{"formula": "Mg3S2Te", "sg": "P3m1", "xc": "DFT (PBE)", "Debye temperature from elastic wave velocities [K]": 274.4}
{"formula": "CSi7", "sg": "Cm", "xc": "AM05", "remark": "doubtful: it includes the strain energy of another functional's geometry", "formation energy from the elements [eV per atom]": 0.20}
{"formula": "cubic perovskite SrCoO3", "sg": "Pm-3m", "case": "spins alternating (111) planes", "xc": "AM05", "remark": "doubtful", "D(E) averaged from about 0.4 eV below to about 0.4 eV above E_F [states/eV per atom]": 0.979}
{"formula": "AlB5N6", "sg": "P-62m", "case": "+1.5% isotropic strain within the (0001) plane", "xc": "PBE+D3(BJ)", "(0001) out-of-plane strain [%]": 0.010}
{"formula": "CdO8W2Zn", "sg": "P2", "case": "under uniaxial strain of +2.4% in the [100] direction", "xc": "DFT (PBEsol)", "mean atomic volume [Å^3/atom]": 11.9}
{"formula": "rutile (O2Ti)", "case": "-3% isotropic strain within the (001) plane", "xc": "DFT (PBEsol)", "remark": "doubtful", "static k value": 206.2, "expt.": "unstrained O2Ti (rutile, P42/mnm): static permittivity = 114 (powder state)"}
{"formula": "PW", "sg": "P-6m2", "xc": "DFT (PBEsol)", "Debye temperature from elastic wave velocities [K]": 476.6, "expt.": "PW (Pnma): Debye temperature = 472 K (single crystal, calorimetric, low-temperature specific heat)"}
{"formula": "RbGaCuN2", "sg": "P-4m2", "case": "+1% uniaxial strain along [001]", "xc": "PET-OMat-S (machine-learned potential)", "mean atomic volume [Å^3/atom]": 17.9}
{"formula": "Hf3N4", "sg": "I-43d", "xc": "PET-MAD-S 1.6+D3(BJ) (machine-learned potential)", "formation energy from the elements [eV per atom]": -1.72}
{"formula": "WSiC2", "sg": "P3m1", "xc": "SevenNet-l3i5 (machine-learned potential)", "C44 [GPa]": 14.18}
{"formula": "rocksalt FLi", "xc": "DFT (PBE)", "theoretical energy band gap [eV]": 8.88, "expt.": "band gap = 14.4 eV"}
{"formula": "Pb2SSe", "sg": "P21/m", "case": "-1.2% uniaxial strain along [001]", "xc": "DFT (PBE)", "E_strain [meV/atom]": 0.648, "uniaxial stress σ (positive in tension) [GPa]": -0.582}
{"formula": "ordered Zr0.5Ti0.5N", "sg": "P4/mmm", "xc": "DFT (PBEsol)", "mean atomic volume [Å^3/atom]": 10.7}
{"formula": "NiCu3", "sg": "Pmmm", "case": "-3.6% biaxial strain in the (001) plane", "xc": "MACE-MPA-0 (machine-learned potential)", "E_strain [meV/atom]": 25.96, "average in-plane normal stress (+ tensile, − compressive) [GPa]": -10.17}
{"formula": "Mg2SnGeN4", "sg": "Pc", "case": "+2% biaxial strain in the (001) plane", "xc": "DFT (PBEsol)", "lattice parameter a [Å]": 5.436, "b-axis length [Å]": 5.827, "lattice parameter c [Å]": 8.569, "density [g/cc]": 4.677, "average nearest-neighbor distance ⟨d_NN⟩ [Å]": 1.955, "minimum first-shell coordination distance d_min of N [Å]": 1.880}
{"formula": "CrMoN2", "sg": "P-3m1", "case": "+3% isotropic strain within the (0001) plane", "xc": "r2SCAN+SOC", "remark": "doubtful", "D(E) averaged from about 0.2 eV below to about 0.2 eV above E_F [states/eV per atom]": 0.711, "mean magnitude of the group velocity on the Fermi surface [10⁵ m/s]": 4.061}